DFT-PBEsol gives Zr$_4$CuLiSb$_6$ [I$\bar{4}$2m, no. 121] (under uniaxial strain of -3% in the [110] direction, other dimensions fixed) a density of states within about 0.4 eV of the Fermi level of 0.555 states/eV per atom and a uniaxial stress, positive in tension of -4.245 GPa.
DFT-PBEsol predicts that marcasite FeS$_2$ has a volume of 13.0 Å³ per atom. When it is measured, the volume is 13.61 Å³/atom (diffraction).
r2SCANh gives NiNaO$_2$ [P$\bar{1}$, no. 2] a largest spin moment on one atom of 0.906 μB. Experiment gives NiNaO2 (monoclinic Jahn-Teller distorted layered structure, C2/m) an ordered moment of 1 μB (powder, for Ni, neutron diffraction).
DFT-PBE gives B2 NbRu a density of states within about 0.2 eV of the Fermi level of 1.630 states/eV per atom and a mean Fermi velocity of 3.266 10⁵ m/s.
DFT-PBEsol gives Cu₂CdTiTe₄ [I4̄2m, tetragonal] a volume of 28.7 Å³ per atom.
HSE06@PBE predicts that SnK$_5$As$_3$ [P2$_1$/c, no. 14] (+0.5% equibiaxial strain in (001)) has a calculated band gap of 1.25 eV.
PET-OMat-S (machine-learned potential) gives ScAlNb2O8 [C222] (+3.6% biaxial strain in the (010) plane) an energy relative to the unstrained cell of 28.28 meV/atom and a mean in-plane stress, positive in tension of 9.656 GPa.
rev-vdW-DF2 predicts that CdI2-type FeBr$_2$ has a volume of 24.0 Å³ per atom. In experiments on it, the volume is 25.63 Å³/atom (293 K, diffraction).
DFT-PBE gives Ba3HfTi2O9 [P4mm] (-3% uniaxial strain along [001]) a lattice constant a of 4.119 Å, a lattice constant c of 11.96 Å, a density of 6.795 g/cm³, a mean distance to the nearest neighbour of 2.170 Å, a shortest distance from Hf to its first shell of neighbours of 2.059 Å and a longest distance from Hf to its first shell of neighbours of 2.103 Å.
SevenNet-l3i5 (machine-learned potential) predicts that Ti$_2$FeMnO$_6$ [R3, no. 146] has a lowest optical phonon at the zone centre (negative if imaginary) of 101.1 cm⁻¹.
DFT-PBEsol gives Mn$_3$Ge [Pm$\bar{3}$n, no. 223] a density of 8.827 g/cm³, a mean distance to the nearest neighbour of 2.301 Å, a lattice constant a of 4.470 Å and a mean distance from the Mn site to its 14 nearest neighbours of 2.598 Å.
rigid-ion Morse (force field) predicts that tetragonal BaTiO3 [P4mm] (+1.5% biaxial strain in the (001) plane, other dimensions held) (remark: doubtful) has an energy relative to the unstrained cell of 6.132 meV/atom and a mean in-plane stress, positive in tension of 4.897 GPa.